compound	symmetry	system	method	remark	result	measured
orthorhombic InS	Pnnm	-	PBE	doubtful: it relaxed to a cell whose proportions differ from the given one's by over 8%	average volume per atom 25.7 Å^3/atom	volume = 23.29 Å³/atom (diffraction)
CoPdO2 delafossite	-	uniaxially strained by -1% along [11-20]	PBEsol	-	average volume per atom 10.0 Å^3/atom	-
tetragonal SnTiSr2O6	I4/m	uniaxially strained by -0.75% along [001]	LDA	doubtful	hole effective mass (harmonic mean over directions) 1.764 m_e	-
trigonal ordered ZnSe0.75Te0.25	P3m1	-	PBEsol	-	average volume per atom 23.7 Å^3/atom	-
trigonal Sn4S3Se4Te	P3m1	uniaxial [0001] strain of +3%, laterally clamped	rev-vdW-DF2	-	density of states within about 0.4 eV of the Fermi energy 0.191 states/eV per atom; strain energy per atom 1.709 meV/atom; uniaxial stress σ (positive in tension) 0.705 GPa	-
orthorhombic Mo2WNbS8	Imm2	(010)-plane biaxial strain: +0.5%	r²SCAN+SOC	-	density of states within about 0.4 eV of the Fermi energy 0.207 states/eV per atom	-
galena (PbS)	Fm-3m	-	LDA	-	Hill-averaged shear modulus GH 35.04 GPa; polycrystalline Young's modulus (Hill) 89.15 GPa; C11 164.0 GPa; C12 15.89 GPa; C44 20.12 GPa; isotropic Poisson ratio (VRH) 0.272	shear modulus = 32.6 GPa (galena), Young's modulus = 84 GPa (cubic, polycrystal, 293 K), C11 = 127 GPa (rock salt, 300 K), C12 = 29.8 GPa (cubic), C44 = 24.8 GPa (galena, single crystal, 298 K), Poisson's ratio = 0.27 (295 K, Voigt-Reuss-Hill average of measured elastic constants)
tetragonal Zr2HfN3	I4/mmm	-	PW91	-	density of states within about 0.2 eV of the Fermi energy 0.318 states/eV per atom	-
tetragonal WSnO5	I4mm	-	PBE	doubtful: it includes the strain energy of another functional's geometry	ΔEf -1.72 eV per atom	-
trigonal PtSnTaS6	P3m1	at a pressure of 1 GPa	rev-vdW-DF2	-	relative volume variation -2.721 %	-
monoclinic GaCuSSe	Cc	(100)-plane biaxial strain: +1.2%	r2SCAN	-	hole effective mass (harmonic mean over directions) 0.340 m_e	-
Li2AgSbBr6	Fm-3m	-	PBEsol	-	hole effective mass (harmonic mean over directions) 0.276 m_e	-
tetragonal ScCsCl4	P42/nmc	-	rev-vdW-DF2	doubtful: it includes the strain energy of another functional's geometry	ΔEf -2.27 eV per atom	-
tetragonal Sn2LaKO6	P4/mmm	-	PBEsol	without LO-TO splitting	top zone-centre optical mode 732 1/cm	-
monoclinic Sn2GeSiO8	C2	(100)-plane biaxial strain: +1.5%	PBEsol	doubtful	hole effective mass (harmonic mean over directions) 4.707 m_e	-
Ag3In2CoO6	C2/m	-	LAK	-	electron effective mass m* 0.42 m_e	-
rhombohedral Tl3AsS3	R3m	[0001], [11-20] shear strain component = +6.75%	PBEsol	doubtful	mean high-frequency relative permittivity 11.44; n_avg (long-wavelength limit, mean over directions) 3.382	-
FeCo3	Pm-3m	-	r2SCAN	-	average volume per atom 11.1 Å^3/atom	-
CsSnF3	Pm-3m	-	SevenNet-l3i5 (machine-learned potential)	-	ΔEf -2.52 eV per atom	-
trigonal VCuBaF6	P-31c	-	PBE+U	-	a 5.633 angstrom; cell length c 10.99 angstrom	-
rhombohedral AlGa2In2P5	R3m	at a pressure of 1 GPa	PBE	-	calculated band gap 0.82 eV	-
monoclinic GaAlSc2O6	Cm	(010)-plane biaxial strain: -1.2%	PET-OMat-S (machine-learned potential)	-	average volume per atom 11.1 Å^3/atom	-
rhombohedral Li4AsCl	R-3m	-	PET-OMat-S (machine-learned potential)	without LO-TO splitting	top zone-centre optical mode 446 1/cm	-
rhombohedral GaSc3O6	R32	ordered R32 structure with 38% unlike-atom pairs	SevenNet-0 (machine-learned potential)	-	ΔEf -3.12 eV per atom	-